Q: What does r²SCAN give for AuCu3-type LaPb₃?
A: The volume per atom is 30.3 Å^3/atom.
Experiment gives it a volume of 29.52 Å³/atom (diffraction).

Q: What does r²SCAN give for NaLiCa2Cl6 in R3?
A: The volume per atom is 24.8 Å^3/atom.

Q: What does optB86b-vdW give for Br2 H2 Th1 in #115?
A: The volume per atom is 23.3 Å^3/atom.

Q: What does r²SCAN give for Cu1 H2 K1 in #166?
A: The volume per atom is 20.4 Å^3/atom.

Q: What does r2SCAN+rVV10 give for As2 Sr1 Zn1 in #11?
A: The volume per atom is 22.7 Å^3/atom.

Task: estimate the r2SCAN+rVV10 result for K2 Se4 Si1 Zn1 in #82.
Answer: volume per atom 27.3 Å^3/atom

Q: What does HSE give for Ba2 S4 Zr1 in #139?
A: The volume per atom is 27.8 Å^3/atom.

Q: What does r2SCAN+rVV10 give for I2 Sr1 in #60?
A: The volume per atom is 46.2 Å^3/atom.
Experiment gives I2 Sr1 (Pbca) a volume of 41.45 Å³/atom (diffraction).